Calculated properties

- ordered GaTe₀.₅Se₀.₅ (P-6m2), bromine substituting for tellurium, 1 in every 8 substituted: PBE+D3(BJ) calculated widest DOS gap near the Fermi level E_F 0.226 eV, calculated energy gap between occupied and unoccupied states 0.000 eV; vs experimental value: GaTe0.5Se0.5 (alloy, monoclinic, C2/m): band gap 1.8 eV (nanostructure, photoluminescence)
- HP3-SiS₂, neutral interstitial silicon, calculated in a cell of 30 atoms: HSE06@PBE calculated widest DOS gap near the Fermi level E_F 2.148 eV, calculated energy gap between occupied and unoccupied states 2.148 eV